At the HSE06 level, magnesium hafnium titanium oxide (Mg$_2$HfTiO$_6$) (R3) shows a mass density of 5.696 g cm⁻³, a mean distance to the closest neighbouring atom of 1.967 Å, a lattice constant a of 5.179 Å, a unit-cell parameter c of 13.96 Å, an average distance d$_{avg}$ from Ti to the 6 nearest atoms of 1.981 Å and an average distance d$_{avg}$ from Hf to the 6 nearest atoms of 2.089 Å. At the r2SCAN level, Sn5SSe2Te2 (R3m) (on the lattice of Pb5SSe2Te2) (remark: without LO-TO splitting) shows a highest-frequency Γ mode without LO–TO splitting of 189 1/cm. According to PBEsol, barium silver oxide (Ba$_2$AgO$_4$) (I4/mmm) has a minimum optical phonon frequency ω$_{min}$ at the Γ point (imaginary modes negative) of 87.64 1/cm, a phonon-induced electrical resistivity parallel to the basal plane at 300 K of 16.89 μΩ·cm, a λ of 0.230 and an electronic mean free path ℓ at 300 K of 12.87 nm. At the HISS+SOC level, chalcopyrite CuBSe$_2$ (I-42d) (-3% equibiaxial strain in (100)) (remark: without LO-TO splitting) shows a highest-frequency Γ mode without LO–TO splitting of 661 1/cm. According to GAM, CuHg2GaSe4 (I-4) has a stiffness matrix element C44 of 24.91 GPa, a Poisson's ratio from the Hill-averaged bulk and shear moduli of 0.300, a longitudinal sound speed in the polycrystalline material of 3.171 km s⁻¹, a polycrystalline transverse sound velocity of 1.696 km s⁻¹ and a Debye temperature (elastic) of 185.3 K. At the PBEsol level, Be2Cd2STe3 (Pmm2) shows a calculated energy band gap of 1.1 eV. At the PBEsol level, PbGeSiN$_4$ (Imma) (remark: doubtful) shows a mean phonon thermal conductivity κ$_{ph}$ at a temperature of 300 K of 6.775 W m-1 K-1. At the PBEsol level, Ga$_4$N$_3$As (P3m1) (+3% biaxial strain in (10-10), no Poisson relaxation) (remark: doubtful) shows an energy relative to the unstrained structure of 22.28 meV atom⁻¹. Measurements on Cu3Pt (Pm-3m) find a formation enthalpy of -43.19 kJ/mol (powder, direct synthesis calorimetry). According to HSE06, the Cu-Pt compound Cu$_3$Pt (I4/mmm) has an E$_f$ of -0.2 eV/atom. At the PET-MAD-S 1.6 (machine-learned potential) level, the Mo-Zn compound MoZn$_2$ (R-3m) shows a mean atomic volume of 14 Å³/atom. At the r2SCAN level, the Mg-Ce-Sn compound MgCeSn (I4/mmm) shows a net magnetic moment μ of 0.4 μB/atom. At the r2SCAN+rVV10 level, nickel molybdenum oxide (NiMoO$_3$) (R-3) (+2% equibiaxial strain in (0001)) shows a net magnetic moment μ of 0.2 μB/atom. At the LDA level, the Ni-Cu compound NiCu$_4$ (I4/m) shows a mean atomic volume of 11 Å³/atom. At the SevenNet-l3i5 (machine-learned potential) level, Fe2RuGa3 (P4/mmm) shows a G$_{VRH}$ of 44.17 GPa, an E$_{VRH}$ of 121.3 GPa, a stiffness matrix element C11 of 197.4 GPa, a stiffness matrix element C12 of 136.5 GPa, a stiffness matrix element C13 of 142.1 GPa and a stiffness matrix element C33 of 198.1 GPa. At the r2SCAN level, Cu$_2$La$_6$SiGeSe$_{14}$ (P3) shows a lattice constant a of 10.78 Å, a unit-cell parameter c of 6.164 Å, a mass density of 5.803 g cm⁻³, a mean distance to the closest neighbouring atom of 2.503 Å, a minimum first-shell distance around Ge of 2.324 Å and a distance from Ge to its farthest first-shell neighbor of 2.372 Å. According to PBEsol, the Mg-Au-Zn compound MgAuZn$_2$ (P4/mmm) (remark: without LO-TO splitting) has a highest-frequency Γ mode without LO–TO splitting of 267 1/cm. At the rSCAN level, CsTlHfF6 (P312) shows a calculated energy band gap of 5.4 eV. At the HSE06+D3(BJ) level, SO$_3$ (sulphur trioxide) (P2$_1$/c) (remark: without LO-TO splitting) shows a highest-frequency Γ mode without LO–TO splitting of 1563 1/cm. According to PET-OMat-S (machine-learned potential), ScZrRuFe (F-43m) (-2.25% biaxial strain in the (001) plane) (remark: without LO-TO splitting) has a highest-frequency Γ mode without LO–TO splitting of 275 1/cm. At the LDA level, the Y-Ga-Al compound YGaAl$_2$ (P4/mmm) (remark: doubtful) shows a ⟨v$_F$⟩ of 6.873 10⁵ m/s. At the r2SCAN+D3(BJ)-ATM level, the Sr-Cu-Al compound SrCu$_2$Al (C2/m) shows a mean atomic volume of 21 Å³/atom. At the r2SCAN level, TiAl3-type InPd$_3$ (at 5 GPa) shows a calculated energy band gap of 0.0 eV. According to PET-OMAD-S (machine-learned potential), B$_3$AlAsSb$_3$ (R3m) (remark: without LO-TO splitting) has a highest-frequency Γ mode without LO–TO splitting of 637 1/cm. At the MACE-MPA-0 (machine-learned potential) level, tantalum aluminum silicide (Ta$_6$AlSi) (Pm-3) shows a minimum optical phonon frequency ω$_{min}$ at the Γ point (imaginary modes negative) of 80.88 1/cm. At the N12 level, the Ta-Ru-Al compound Ta$_2$RuAl$_3$ (R-3m) shows an E$_f$ of -0.4 eV/atom. At the PET-OMat-S (machine-learned potential) level, the Zr-Rh-Co-Al compound ZrRhCoAl (F-43m) (remark: not the ground state) shows an E$_f$ of -0.7 eV/atom. At the vdW-DF-cx level, BaAuZn2 (R-3m) shows an E$_f$ of -0.4 eV/atom. At the MS1 level, yttrium scandium indium nitride (YScIn$_2$N$_4$) (Pmm2) shows an E$_f$ of -0.8 eV/atom. According to MACE-MPA-0 (machine-learned potential), tungsten ruthenium nitride (W$_5$RuN$_6$) (P-6m2) has a mean atomic volume of 10 Å³/atom. According to r2SCAN, strontium scandium bismuth oxide (Sr$_2$ScBiO$_6$) (R-3) has a mean atomic volume of 14 Å³/atom. At the LDA level, VGeO$_4$ (I-4) (uniaxial strain ∥ [001]: -1%) shows a net magnetic moment μ of 0.2 μB/atom. According to r2SCAN, Mg2YCo2 (I4/mmm) (remark: without LO-TO splitting) has a highest-frequency Γ mode without LO–TO splitting of 323 1/cm.